Simulation summary

Formula, Symmetry, Method, Mean atomic volume [Å^3/atom], expt.
K3Cu3P2, R-3m, DFT-r2SCAN, 23.2, volume 23.53 Å³/atom (diffraction)
Co3(C2O4)(SeO3)2, C2/m, r2SCAN+U, 12.3, -
Ca2MnTaO6, P21/m, DFT-r2SCAN, 11.8, -
Tl2SnS3, Cmcm, DFT-r2SCAN, 28.3, Tl2SnS3 (C2/m): volume 27.15 Å³/atom (diffraction)